Computed values

| formula | symmetry | case | method | theoretical minimum direct band gap [eV] | experiment |
|---|---|---|---|---|---|
| In3AlN4 | P-43m | on the lattice of Ga3AlN4 | GW (G0W0 from PBE) | 2.472 | - |
| sodium tetrachlorobismuthate (NaBiCl4) | - | sheet, +1% biaxial strain in its plane | HSE06@PBE | 3.975 | - |
| CdZnSSe | P3m1, #156 | on the lattice of HgZnSSe | DFT (PBEsol) | 1.024 | Cd0.5Zn0.5S0.5Se0.5 (wurtzite, P63mc): band gap = 2.45 eV (film, 300 K, optical transmission) |
| quartz-type gallium phosphate | - | - | WC | 4.492 | band gap = 7.1 eV |
| HfSi2O6 | C222, #21 | - | HSE06@PBE | 6.904 | - |
| In2Ga2AlP5 | R3m, #160 | - | DFT (PBE) | 0.928 | - |
| ordered GeS0.5Se0.5 | Pmn2_1, #31 | -1.5% biaxial strain in the (010) plane | PBE0@PBE | 2.125 | unstrained GeS0.5Se0.5 (alloy, Pnma): smallest direct gap = 1.38 eV (polarised absorption and photoreflectance) |
| tellurium trioxide (TeO3) | R-3c, #167 | - | GW (G0W0 from PBE) | 2.833 | - |
| alpha-GeTe | R3m | +1.2% uniaxial strain along [0001] | DFT (PBEsol) | 0.572 | - |
| alpha-LiH2N | I-4, #82 | +1.5% shear strain between [001] and [110] | DFT (PBEsol) | 3.445 | - |
| Ga2PCl | Pmn21 | - | r2SCAN meta-GGA | 0.710 | - |
| GeSiO4 | Cmmm | on the lattice of SnSiO4 | revTPSS | 1.144 | - |
| AgInSeS | I212121 | on the lattice of AgGaSeS | r2SCAN meta-GGA | 0.858 | - |
| ordered In0.75Al0.25As | P3m1, #156 | - | B3LYP | 1.192 | - |
| spinel zirconium(IV) nitride | - | - | r2SCAN+D3(BJ) | 1.127 | Zr3N4 (cubic Th3P4 type, I-43d): band gap = 1.6 eV (direct; spectroscopy combined with theory, soft X-ray spectroscopy) |
| ordered AlP0.6As0.4 | R3m, #160 | - | revPBE+D3(BJ) | 2.253 | - |
| rubidium aluminate (RbAlO2) | Fd-3m, #227 | +3% biaxial strain in the (110) plane, other dimensions held | HSE06@PBE | 4.615 | - |
| Al4PAsSb2 | P3m1 | - | HSE06 hybrid DFT | 0.921 | - |
| Ba4PdO6 | R-3c | +1.6% biaxial strain in the (10-10) plane | r2SCAN meta-GGA | 1.601 | - |
| magnesium phosphide (Mg3P2) | Pn-3m, #224 | - | HSE06@PBE | 1.927 | Mg3P2 (Ia-3): band gap = 1.6 eV (approximate value) |
| Sn3Se5S | - | sheet, +3% biaxial strain in its plane | DFT (PBE) | 1.113 | - |
| CdZnSeTe | Pmm2 | -1% biaxial strain in the (001) plane | rSCAN | 1.162 | - |
| Cs2TiCl3Br3 | R3m, #160 | at 3 GPa | HSE06 hybrid DFT | 2.680 | - |
| GeSi5 | P3m1, #156 | -2% uniaxial strain along [0001] | HSE06@PBE | 1.491 | - |
| AgAsO2 | C2, #5 | +1.5% uniaxial strain along [001], other dimensions held | rSCAN | 2.849 | - |
| ScGa2AlN4 | P3m1, #156 | +3.6% biaxial strain in the (0001) plane | GW (G0W0 from PBE) | 2.870 | - |
| AlInGa2As4 | P-4m2, #115 | -2.25% uniaxial strain along [110] | HSE06@PBE | 1.038 | - |
| rock salt lithium chloride | - | - | PBE+D3(BJ) | 6.667 | band gap = 9.4 eV (NaCl structure) |
| 2H-tungsten diselenide | - | +2% biaxial strain in the (0001) plane, other dimensions held | r2SCAN0 | 2.679 | unstrained WSe2 (P63/mmc): smallest direct gap = 1.69 eV (0 K, reflectance of the A exciton) |
| LiCAF (LiCaAlF6) | P312, #149 | - | GW (G0W0 from PBEsol) | 12.12 | LiCaAlF6 (P-31c): optical gap = 11.07 eV (VUV absorption edge at 112 nm) |
| AlB2N3 | Cmcm, #63 | - | rev-vdW-DF2 | 2.650 | - |
| ordered Mg0.75Zn0.25O | Cmmm, #65 | -2.4% uniaxial strain along [010], other dimensions held | HSE06@PBE | 5.235 | - |